Simulation summary

cinnabar (HgS) in P3221 / r2SCAN+D3(BJ) / V/N 24.1 Å^3/atom [observed: volume = 23.55 Å³/atom (diffraction)]
cubic perovskite potassium tin triiodide, under an applied pressure of 4 GPa / r2SCAN meta-GGA (remark: doubtful: the k-mesh, or the interpolation on it, may be too coarse; without LO-TO splitting) / top zone-centre optical mode 117 1/cm
C54 titanium disilicide, under biaxial strain of -2.4% in the (010) plane / DFT-LDA (remark: doubtful: it includes the strain energy of another functional's geometry) / E(ε) − E(0) -2.357 meV per atom
titanium(III) oxide chloride (TiOCl), 2D sheet, constrained to the VOCl lattice / DFT (PBEsol) / N(E) within ~0.2 eV of EF 0.467 states/eV per atom
AuCu3-type lanthanum tristannide, +1.5% strain applied along the [001] axis / DFT (PBEsol) (remark: without LO-TO splitting) / top zone-centre optical mode 147 1/cm
Rb2SiBrI5 in I4mm / MACE-MPA-0 (machine-learned potential) / E_form -0.99 eV/atom
Ni2CuSn in Fm-3m / WC / N(EF) 0.567 states/eV per atom / average electron speed at the Fermi level 6.060 10⁵ m/s
hexagonal disodium carbonate / r2SCAN meta-GGA / cell parameter a 5.218 Å / c-axis length 6.096 Å / density 2.449 g/cm^3 / ⟨dNN⟩ 1.680 Å [observed: a = 5.22, c = 6.75 Å (α, Na2SO4(I) type, high-temperature hexagonal phase); Na2CO3 (C2/m): density = 2.509 g/cm³]
LaAgSeTe in R3m / PBE+D3(BJ) / V/N 27.5 Å^3/atom
1T-iron dichloride, initial space group C2/m / LDA (VWN) / calculated E_gap 0.00 eV
TlAg3Se2 in C2/m, under biaxial strain of -1.6% in the (001) plane / LAK (remark: doubtful) / orientationally averaged effective hole mass (harmonic average) 0.428 m_e
InAl2SbAs2 in Imm2 / SCAN (remark: doubtful: it includes the strain energy of another functional's geometry) / E_form -0.38 eV/atom
hexagonal Laves phase Be2Fe / PET-OMat-S (machine-learned potential) / V/N 8.5 Å^3/atom [observed: volume = 8.84 Å³/atom (diffraction)]
YInGa4N6 in Cm, +3.6% biaxial strain in the (010) plane / HSE06@PBE / calculated E_gap 2.06 eV
RuFe3Si4 in R3, -0.5% biaxial strain in the (0001) plane / PET-OMat-S (machine-learned potential) / V/N 11.5 Å^3/atom
HgGeSe3, sheet / DFT (PBEsol) (remark: doubtful) / mean distance between the mercury site and the 6 closest atoms 2.778 Å